Compound; Symmetry; Case; Functional; Remark; Result; experiment
PtAu₂Zn; P4/mmm; neutral Zn antisite on the Pt site (Zn_{Pt}), 32-atom cell, from the pure elements; HSE06; doubtful: it includes the strain energy of another functional's geometry; E_form 0.51 eV; -
Y6As3TeS2; C2/m; neutral As vacancy (site 1 of 2), 36-atom cell; PBEsol; doubtful: it relaxed to a cell whose proportions differ from the given one's by over 8%; density of states within about 0.4 eV of the Fermi energy 0.378 states/eV per atom; -
MnNi5; Cmmm; (010) surface, 10.5 Å film; HSEsol; doubtful: it includes the strain energy of another functional's geometry; surface energy 2.31 J/m2; -
TiTa₅Al₂C₄; P3m1; substitutional Ge on the Al site (Ge_{Al}) (next to 6 Al and 6 Ta), 1 in 8; r²SCAN+rVV10; -; density of states within about 0.4 eV of the Fermi energy 0.269 states/eV per atom; -
Co₃Ni₄Cu; P2/m; neutral Ni antisite on the Co site (Ni_{Co}) (site 1 of 2), 32-atom cell; r²SCAN+rVV10; -; "density of states within about 0.4 eV of the Fermi energy 0.973 states/eV per atom; spin polarization P close to the Fermi level -74.55 %; total spin magnetic moment of the cell 32.55 μB; largest single-site spin moment (m_max) 1.995 μB"; -
LiAgCl₂; I-42d; substitutional Se on the Cl site (Se_{Cl}), 1 in 16; SCAN+rVV10; -; "total spin magnetic moment of the cell 1.001 μB; largest single-site spin moment (m_max) 0.294 μB"; -
Hf₃SnS₄Se₄; P3m1; substitutional Sb on the S site (Sb_{S}) (site 2 of 4), 1 in 12; DD-r²SCANH; doubtful; "calculated maximum gap around the Fermi energy 0.350 eV; total spin magnetic moment of the cell 0.500 μB; largest single-site spin moment (m_max) 0.180 μB"; -
BaLa2O2; I4/mmm; -; HSE06; -; calculated bandgap energy 0.00 eV; -
V₂NiPt₃Si₆; Fmm2; -; PBEsol; -; "density of states within about 0.4 eV of the Fermi energy 0.638 states/eV per atom; spin polarization P close to the Fermi level 40.07 %; largest single-site spin moment (m_max) 0.622 μB; enthalpy of mixing ΔH_mix from the P-4m2 end members VNi₂Si₃ and VPt₂Si₃ 9.287 meV/atom"; -
BaMgGaSn₂(100) surface; I-4m2; 9.4 Å film; MS0; -; calculated bandgap energy 0.00 eV; -
Sr4Ag; Fdd2; -; PBEsol; -; volume per atom 46.6 Å³ per atom; -
Sr2Hg3Al; P-6m2; -; PET-MAD-S 1.6 (machine-learned potential); -; formation enthalpy -0.46 eV atom⁻¹; -
HfWTi₂O₈; Cmmm; neutral Hf antisite on the Ti site (Hf_{Ti}), 24-atom cell; PBEsol; -; density of states within about 0.4 eV of the Fermi energy 0.486 states/eV per atom; -
Pt₄Ag₅(100) surface; I4/mmm; 8.5 Å film; TM; -; calculated bandgap energy 0.00 eV; -
CoNi₃Cu₂(100) surface; Pmn2₁; 6.2 Å film; HSE03; -; net spin moment 0.74 Bohr magnetons per atom; -
Li₄Ca₂MgSi₂N₆; C2/m; -; SCAN0; -; "calculated maximum gap around the Fermi energy 5.663 eV; calculated HOMO-LUMO gap 5.663 eV"; -
GeSe (germanium(II) selenide); Amm2; -; LDA; -; calculated bandgap energy 0.00 eV; GeSe (Pnma): band gap = 1.0 eV (single crystal, optical absorption)
Zr2Ni4GaSb; P-3m1; neutral Sb vacancy, 32-atom cell, from the pure elements; r²SCAN+rVV10; -; E_form 3.37 eV; -
Rb₃O₄F(100) surface; I4/mmm; 6.1 Å film; r²SCAN+D3(BJ); -; electron work function 3.79 eV; -
HfPt₂S₆; R-3; two-dimensional crystal, 1 layer; rVV10; -; me* 1.11 m0; -
MgNi₆P₄; P-6m2; -; LAK; doubtful: it includes the strain energy of another functional's geometry; formation enthalpy -0.43 eV atom⁻¹; -
ScZrSnC; P-6m2; -; PET-OMAD-S (machine-learned potential); -; volume per atom 17.7 Å³ per atom; -
Co₂Ni₂Cu(10-10) surface; P-3m1; 8.5 Å film; EAM (force field); -; surface energy 2.16 J/m2; -
La₂Ag₃InAl₄; P-4m2; neutral Ag antisite on the La site (Ag_{La}), 30-atom cell, from the pure elements; r²SCAN; -; E_form 3.64 eV; -